DFT results

crystal & space group & system & theory & volume [Å³ per atom] & experimental value \\
\hline
Sr$_2$Ta$_2$Mo$_2$O$_{13}$ & Fmm2, No. 42 & - & DFT-r2SCAN & 13 & - \\
HfIrAu & F-43m & - & DFT-PBE & 21 & - \\
Y$_3$MnTe$_6$ & R3, No. 146 & - & DFT-PBE & 34 & - \\
MnSnF4 & I41md & - & PBE+U & 17 & - \\
LiFeO$_2$ & P6$_3$mc, No. 186 & - & r²SCAN+U & 9 & - \\
Cs$_3$CuAu$_2$Sb$_2$ & C2/m, No. 12 & - & r²SCAN+rVV10 & 35 & - \\
TcN & R3m, No. 160 & - & DFT-r2SCAN & 11 & - \\
Na$_3$TaO$_4$ & P2/c, No. 13 & - & DFT-PBE & 13 & - \\
AgMn2FeO6 & C2/m & - & r²SCAN+U & 13 & - \\
NaMn$_2$AsS & Amm2, No. 38 & - & DFT-r2SCAN & 21 & - \\
SrSm$_2$BeO$_5$ & I4/mcm, No. 140 & - & DFT-r2SCAN & 12 & - \\
Be5(BF4)2F8 & C2 & - & DFT-r2SCAN & 12 & - \\
palmierite-type Ba$_3$V$_2$O$_8$ & - & - & DFT-r2SCAN & 16 & volume = 15.70 Å³/atom (diffraction) \\
Pb$_4$InTe$_5$ & I4/mmm, No. 139 & - & r²SCAN+rVV10 & 33 & - \\
Co$_3$RhO$_4$(OH)$_4$ & Pmc2$_1$, No. 26 & no spin & r²SCAN+U+rVV10 & 8 & - \\
CaAl$_2$C$_2$ & P$\bar{3}$m1, No. 164 & - & DFT-PBE & 13 & - \\